1. FeMn2Sn (Fm-3m): LDA net moment 1.96 μB/atom; vs observed: FeMn2Sn (alloy, P63/mmc): saturation moment per atom = 1.045 μB (5 K, neutron powder diffraction)
2. GaBNP (P3m1): PBEsol shear modulus (Hill average) 120.0 GPa, Young's modulus (Hill average) 290.4 GPa, elastic constant C11 353.6 GPa, elastic constant C12 79.33 GPa, elastic constant C13 49.57 GPa
3. Mg3FeSi2O8 (Pmc2_1), -1% equibiaxial strain in (001): PBEsol largest spin moment on one atom 3.571 μB, energy relative to the unstrained cell 1.981 meV/atom, mean in-plane stress, positive in tension -2.821 GPa
4. Rb4Au7Sn2 (R-3m), +2.25% equibiaxial strain in (11-20): PW91 density of states within about 0.4 eV of the Fermi level 0.265 states/eV per atom
5. BaSrFeBiO6 (F-43m): vdW-DF-cx (remark: not the ground state) net moment 0.29 μB/atom
6. LaAlO3 (I4/mcm), +3% uniaxial strain along [001]: PBE mean transverse strain -0.828 %
7. BaSrTi2O6 (Amm2), +3.6% shear strain between [010] and [001]: HSE06 theoretical band gap 3.40 eV; vs observed: BaSrTi2O6 (alloy, Pm-3m): band gap = 3.46 eV (film, optical absorption edge)
8. RhCuAl4 (P4/mmm), pressure: 3 GPa: PBE density of states within about 0.2 eV of the Fermi level 0.458 states/eV per atom
9. In3GaSbAs3 (Pmm2), +1% equibiaxial strain in (001): PBEsol volume 28.6 Å³/atom
10. Cu3TeS3Cl (R3m), -2.4% equibiaxial strain in (10-10): PBE (remark: doubtful) shortest distance from Cl to its first shell of neighbours 2.442 Å
11. BP (P-6m2): GFN1-xTB (tight binding) volume 15.9 Å³/atom; vs observed: BP (F-43m): volume = 11.77 Å³/atom (diffraction)
12. TaNb2BiO10 (P-4): PBE mean electron mass 0.46 m_e
13. SnGe5N8 (R-3m), pressure: 2 GPa: HSE06@PBE theoretical band gap 2.87 eV
14. Ga4PN3 (P-43m): AM05 energy of formation -0.38 eV/atom
15. matlockite-type SrFCl: GW (G₀W₀@LDA) theoretical smallest direct gap 8.939 eV
16. ZrHfO4 (P-4m2), +2% equibiaxial strain in (001): HSE06@PBE theoretical smallest direct gap 5.997 eV
17. MgSiN2 (P3m1), +1.5% equibiaxial strain in (0001): RPBE (remark: doubtful) mean electronic relative permittivity 4.891, long-wavelength refractive index (mean over directions) 2.212
18. Mn3Co3Sn2 (P4mm), under uniaxial strain of +2.25% in the [100] direction: SCAN (remark: not the ground state) theoretical band gap 0.00 eV
19. Sc2InGaN4 (Pmmm): LDA energy relative to the Pmm2 order 13.25 meV/atom
20. RhAl (P-6m2): AM05 density of states at the Fermi level 0.719 states/eV per atom, mean Fermi velocity 5.011 10⁵ m/s
21. Ta4VC5 (C2/m), pressure: 9 GPa: r2SCAN density of states within about 0.2 eV of the Fermi level 0.326 states/eV per atom
22. RuCuAl (F-43m): PBE elastic constant C11 133.7 GPa, elastic constant C12 121.6 GPa, elastic constant C44 -2.08 GPa
23. Zn2BTaAs4 (I-4): PBEsol volume 20.3 Å³/atom
24. Rh3MnO6 (Cmmm): PBE+U lattice constant a 7.206 Å, lattice constant b 10.08 Å, lattice constant c 3.118 Å
25. GaAlN2 (P3m1): LDA lattice constant a 3.124 Å, lattice constant c 5.061 Å, density 4.842 g/cm³, mean distance to the nearest neighbour 1.896 Å, shortest distance from Ga to its first shell of neighbours 1.919 Å, longest distance from Ga to its first shell of neighbours 1.944 Å
26. ScTaInC (P-6m2), P-6m2 ordering, 33% unlike pairs: PBE lattice constant a 3.236 Å, lattice constant c 14.87 Å, density 8.689 g/cm³, mean distance to the nearest neighbour 2.441 Å
27. Ba3TaTi2O9 (Cmmm), under uniaxial strain of +0.5% in the [001] direction: PBEsol lattice constant a 5.665 Å, lattice constant b 16.99 Å, lattice constant c 4.031 Å, density 7.126 g/cm³, mean distance to the nearest neighbour 2.151 Å, shortest distance from Ti to its first shell of neighbours 1.977 Å
28. Zr2Ag (I4/mmm), -1% uniaxial strain along [100]: MACE-MPA-0 (machine-learned potential) volume 21.4 Å³/atom; vs observed: unstrained Zr2Ag (I4/mmm): volume = 21.08 Å³/atom (diffraction)
29. Sc2Ge2Te5 (P-3m1), +2.4% biaxial strain in the (0001) plane, other dimensions held: rev-vdW-DF2 mean distance to the nearest neighbour 2.947 Å, shortest distance from Te to its first shell of neighbours 2.865 Å, longest distance from Te to its first shell of neighbours 3.103 Å
30. V2S5 (P2/m), pressure: 1.5 GPa: PBE net moment 0.12 μB/atom
31. Cr3MnP4O16 (Pm): PBE+U lattice constant a 4.805 Å, lattice constant b 5.807 Å, lattice constant c 9.863 Å, β of the conventional cell 90.80 °
32. Ce4AuPdCu2 (Pmmm): PBE density 9.538 g/cm³, mean distance to the nearest neighbour 2.981 Å, lattice constant a 4.124 Å, lattice constant b 6.450 Å, lattice constant c 6.486 Å, mean distance from the Pd site to its 12 nearest neighbours 3.160 Å